Computed values

Formula	Symmetry	Functional	Result	expt.
Li2MoO3(TeO3)	P21/c	DFT (r2SCAN)	cohesive energy 4.74 eV per atom	-
Co3Sn2S2	R-3m	DFT (PBE)	net moment 0.14 μB per atom	saturation moment per atom 0.1314 μB (single crystal, magnetisation)
FeB-type HfSi	Pnma	revPBE+D3	lattice constant a 6.794 Å; lattice constant b 3.732 Å; lattice constant c 5.185 Å	a = 6.889, b = 3.772, c = 5.223 Å (diffraction, on the paper's own axes)
Gd2O3	Ia-3	DFT (PBEsol)	volume 15.4 Å³ per atom	volume 15.80 Å³/atom (293 K, diffraction)